formula, symmetry, system, method, remark, result, experiment
Ti₂W₃, I4/mmm, on the lattice of W3Mo2, DFT (PBEsol), -, phonon contribution to the basal-plane electrical resistivity at 300 K 29.00 μΩ-cm; phonon resistivity ρph parallel to c at T = 300 K 44.72 μΩ-cm; electron-phonon coupling constant λ 1.093; electron mean free path (EMFP) at 300 K 3.221 nm, -
H-phase AlNTi₂, -, +0.5% biaxial strain in the (0001) plane, DFT (PBEsol), -, volume per atom 13 Å³/atom, -
cubic Mg₂Sn, -, -, DFT (PBEsol), -, N(E) within ~0.2 eV of EF 0.080 states/eV per atom; Hill-averaged shear modulus GH 28.85 GPa; Hill-averaged Young's modulus 71.03 GPa; elastic modulus C11 76.80 GPa; elastic modulus C12 27.62 GPa; elastic modulus C44 32.10 GPa, "shear modulus = 34.2 GPa (Voigt average from measured stiffnesses), C11 = 82.4 GPa, C12 = 20.8 GPa (300 K), C44 = 36.6 GPa (sound velocities)"
In₃Nb, Fm-3m, -, DFT (PBE), -, volume per atom 23 Å³/atom, -
HfSiC2, R3m, "+2.4% biaxial strain in the (0001) plane, other dimensions held", r2SCAN meta-GGA, -, E(ε) − E(0) 17.71 meV per atom; mean in-plane stress (negative in compression) 8.588 GPa, -
CGe, R-3m, +1.2% uniaxial strain along [0001], DFT (PBEsol), -, mean transverse normal strain -0.088 %, -
Al₃NiPtRh, P4mm, -, DFT (PBEsol), doubtful, phonon contribution to the basal-plane electrical resistivity at 300 K 13.61 μΩ-cm; phonon resistivity ρph parallel to c at T = 300 K 13.37 μΩ-cm; electron-phonon coupling constant λ 0.449; electron mean free path (EMFP) at 300 K 15.37 nm, -
rutile-type O₂Si, -, -1% uniaxial strain along [100], DFT (PBEsol), -, c-axis length 2.679 Å; theoretical density 4.276 g cm⁻³; avg. NN distance rNN 1.763 Å; shortest Si–neighbor distance in the first coordination shell 1.763 Å; maximum distance from Si to its first-shell neighbors 1.805 Å; mean transverse normal strain 0.283 %, "unstrained O2Si (stishovite, P42/mnm): a = 4.18, c = 2.65 Å (298 K), density = 4.287 g/cm³"